Simulation summary

| Formula | Symmetry | System | Functional | Remark | Result | measured |
|---|---|---|---|---|---|---|
| Sr2CdH6 | I4/mmm | - | TPSSh | - | volume 12.8 Å³/atom | - |
| SrRhAg2F8 | I-4m2 | at 4 GPa | r²SCAN | - | lattice constant a 5.421 Å; lattice constant c 10.67 Å; density 5.910 g/cm³; mean distance to the nearest neighbour 2.188 Å; shortest distance from Sr to its first shell of neighbours 2.435 Å; longest distance from Sr to its first shell of neighbours 2.435 Å | - |
| TlSe-type indium monotelluride | - | +2.4% uniaxial strain along [001] | SCAN | doubtful: the gap is so narrow that the bands may be crossed or inverted | calculated band gap 0.10 eV | unstrained InTe (I4/mcm): band gap 0.22 eV (polycrystal, optical absorption) |
| TaW3 | Immm | +3% biaxial strain in the (100) plane, other dimensions held | r²SCAN | - | mean distance to the nearest neighbour 2.805 Å; shortest distance from W to its first shell of neighbours 2.798 Å; longest distance from W to its first shell of neighbours 2.862 Å | - |
| Ti2AlC MAX phase | P6_3/mmc | +2% uniaxial strain along [0001], other dimensions held | HSE06 | - | calculated band gap 0.00 eV | unstrained Ti2AlC (MAX phase, P63/mmc): band gap 0 eV (a metal, no gap) |
| SnMo2Se4Te2 | P3m1 | - | HSE06 | - | density of states within about 0.2 eV of the Fermi level 0.114 states/eV per atom | - |
| WSe2 | P-6m2 | at 4 GPa | HSE06+D3 | - | calculated smallest direct gap 2.301 eV; hole mass (harmonic mean over directions) 0.933 m_e | WSe2 (P63/mmc): smallest direct gap 1.69 eV (as the energy of the A exciton, extrapolated to 0 K, by reflectance contrast spectroscopy, on a flake 20 nm thick); WSe2 (monolayer, P63/mmc): hole mass 0.45 m_e (monolayer, temperature dependence of Shubnikov-de Haas oscillation amplitude) |
| In2Ga3Al3As8 | P3m1 | P3m1 order with 20% unlike pairs | r²SCAN | - | formation energy -0.47 eV/atom | - |
| copper iron sulfide | I-4 | +4.5% uniaxial strain along [001] | OFR2 | - | calculated band gap 0.00 eV | unstrained CuFeS2 (chalcopyrite, I-42d): band gap 0.53 eV |
| AuIn5 | Cmmm | - | PBEsol | - | formation energy -0.01 eV/atom | - |
| TiMn2Fe5 | I4/mmm | at 5 GPa | MACE-MPA-0 (machine-learned potential) | - | volume 11.1 Å³/atom | - |
| IrC4N2H4Br2 | Cmmm | - | PBEsol+SOC | doubtful: a missing or small moment may come from starting with too little spin, or none | density of states within about 0.4 eV of the Fermi level 0.235 states/eV per atom | - |
| Sr3Bi2O8 | R-3m | on the lattice of Sr3V2O8 | HSE06 | - | calculated band gap 3.00 eV | - |
| H2TeAsF5 | P21 | - | LDA | doubtful | hole mass (harmonic mean over directions) 1.733 m_e | - |
| CePt4In | F-43m | - | rev-vdW-DF2 | doubtful: the smearing may have much effect on the result | density of states within about 0.2 eV of the Fermi level 1.028 states/eV per atom | - |
| Ta2NbW2Si4 | C2/m | - | PET-OMAD-S (machine-learned potential) | - | volume 15.4 Å³/atom | - |